Computed values

## ordered Sr0.75Ca0.25Se2 (P2), uniaxial [001] strain of +2.4%, laterally clamped
DFT (r2SCAN) results
lowest optical phonon at the zone centre (negative if imaginary): 51.70 cm⁻¹

## LaTaO4 (I41/a), +1.2% biaxial strain in the (001) plane
DFT (PBEsol) results
volume: 14.0 Å³/atom
experiment: unstrained LaTaO4 (Cmc21): volume = 13.61 Å³/atom (diffraction)

## ordered GeS0.4Se1.2Te0.4 (P3m1)
optB88-vdW results
remark: doubtful: it includes the strain energy of another functional's geometry
energy of formation: -0.13 eV/atom

## Ca3Ag2 (Immm)
HISS results
computed band gap: 0.00 eV

## Fe1 Ga2 Ni5 (I4/mmm)
DFT (r2SCAN) results
density: 8.957 g/cm³
mean distance to the nearest neighbour: 2.501 Å
lattice constant a: 5.126 Å
lattice constant c: 6.897 Å
mean distance from Fe to its 12 nearest neighbours: 2.522 Å
mean distance from Ni to its 12 nearest neighbours: 2.522 Å

## Ag1 Mo1 (P2_1/m)
DFT (PBEsol) results
phonon-limited resistivity at 300 K: 16.3 μΩ cm

## BaAuGa3 (I4mm)
hybrid DFT (HSE06) results
lowest optical phonon at the zone centre (negative if imaginary): 67.51 cm⁻¹

## ordered In0.2Al0.8As0.4Sb0.6 (Cm), uniaxial [010] strain of +2%, laterally clamped
CAM-B3LYP results
computed smallest direct gap: 4.263 eV